Calculated properties

## K₂O₆BrCl (R3m)
SevenNet-0 (machine-learned potential) results
C44: 4.07 GPa
maximum phonon frequency at Γ (simulation cell): 861.1 cm⁻¹
excess enthalpy over a mechanical mixture of R3m KO₃Br and R3m KO₃Cl: 4.984 meV atom⁻¹
polycrystalline Poisson's ratio ν (Hill average): 0.347
isotropic aggregate V_P: 2.694 km/s
aggregate shear-wave velocity V_S: 1.304 km/s

## 1T-LiTiS₂
DFT (PBE) results
product of resistivity and electron mean free path in the ab plane: 10.64 10⁻¹⁶ Ω m²
c-axis resistivity–mean free path product: 66.66 10⁻¹⁶ Ω m²

## WNb₃ (P4/mmm)
PW91 results
elastic-constant Debye temperature T_D: 244.9 K

## Ru2Al3 (I4/mmm)
DFT (PBEsol) results
bulk modulus B_0: 191 GPa

## half-Heusler TiNiSn
MS2 results
computed energy gap: 0.43 eV

## ZrTi2C3 (I4/mmm)
r2SCAN meta-GGA results
mean density of states in a window of roughly ±0.2 eV centred on E_F: 0.125 states/eV per atom
c-axis Drude plasma frequency: 3.234 eV
direction-averaged resistivity scaling figure of merit (ρ_0λ): 32.82 10⁻¹⁶ Ω m²
product of resistivity and electron mean free path in the ab plane: 35.32 10⁻¹⁶ Ω m²
c-axis resistivity–mean free path product: 28.77 10⁻¹⁶ Ω m²

## NbRu₂ (I4/mmm)
DFT (PBEsol) results
mean density of states in a window of roughly ±0.2 eV centred on E_F: 0.828 states/eV per atom
average v_F: 4.298 10⁵ m/s
arithmetic mean of the Voigt and Reuss shear moduli: 74.59 GPa
isotropic Young's modulus in the Voigt–Reuss–Hill (VRH) scheme: 204.7 GPa
C11: 502.0 GPa
C12: 118.2 GPa

## ScAlN2 (P4/nmm)
DFT (PBEsol) results
a-axis length: 3.063 angstrom
cell parameter along the c axis: 8.419 angstrom
D_calc: 4.203 g cm⁻³
⟨d_NN⟩: 2.015 angstrom

## AgAuS (Cmcm)
DFT (PBEsol) results
formation energy from the elements: 0.05 eV atom⁻¹

## ZnO, -0.75% equibiaxial strain in (0001)
DFT (PBEsol) results
isotropic aggregate V_P: 5.936 km/s
aggregate shear-wave velocity V_S: 2.592 km/s
elastic-constant Debye temperature T_D: 383.8 K
experimental value: unstrained ZnO (P63mc): transverse speed of sound = 2.945 km/s (300 K), Debye temperature = 415 K; unstrained ZnO (hexagonal, point group 6mm, P63mc): longitudinal speed of sound = 6400 m/s (single crystal, extensional mode)

## CdTe (P6₃/mmc)
DFT (PBEsol) results
formation energy from the elements: -0.22 eV atom⁻¹
experimental value: CdTe (F-43m): formation enthalpy = -0.479 eV/atom (single crystal, 298 K)

## nickeline (NiAs) (P63/mmc), -0.75% uniaxial strain along [0001]
DFT (PBEsol) results
avg. transverse strain ε_T: 0.248 %

## AlB2-type ScB₂, external pressure of 3 GPa
r2SCAN meta-GGA results
product of resistivity and electron mean free path in the ab plane: 9.812 10⁻¹⁶ Ω m²
c-axis resistivity–mean free path product: 11.92 10⁻¹⁶ Ω m²

## YRu₂Si₂ (I4/mmm)
r2SCAN meta-GGA results
mean density of states in a window of roughly ±0.2 eV centred on E_F: 0.447 states/eV per atom
intraband plasma frequency ω_p (isotropic average): 4.669 eV
in-plane Drude plasma frequency: 4.202 eV
c-axis Drude plasma frequency: 5.486 eV
direction-averaged resistivity scaling figure of merit (ρ_0λ): 13.51 10⁻¹⁶ Ω m²
product of resistivity and electron mean free path in the ab plane: 16.36 10⁻¹⁶ Ω m²

## InSb
DFT (PBEsol) results
arithmetic mean of the Voigt and Reuss shear moduli: 20.67 GPa
isotropic Young's modulus in the Voigt–Reuss–Hill (VRH) scheme: 53.39 GPa
C11: 61.06 GPa
C12: 33.42 GPa
C44: 27.09 GPa
polycrystalline Poisson's ratio ν (Hill average): 0.291
experimental value: shear modulus = 22.1 GPa (isotropic average of measured elastic constants), Young's modulus = 61.9 GPa (zincblende, isotropic polycrystal average), C11 = 67.2 GPa (ZnS type, single crystal, adiabatic), C12 = 36.45 GPa (single crystal, 300 K), C44 = 30.2 GPa (cubic ZnS structure), Poisson's ratio = 0.298 (isotropic average of measured elastic constants)

## L12 Pt₃In (Pm-3m), -1.5% (001) biaxial strain, out-of-plane dimension fixed
DFT-LDA results
mean density of states in a window of roughly ±0.2 eV centred on E_F: 0.689 states/eV per atom
average v_F: 4.201 10⁵ m/s
elastic strain energy: 12.42 meV atom⁻¹
average in-plane normal stress (+ tensile, − compressive): -8.656 GPa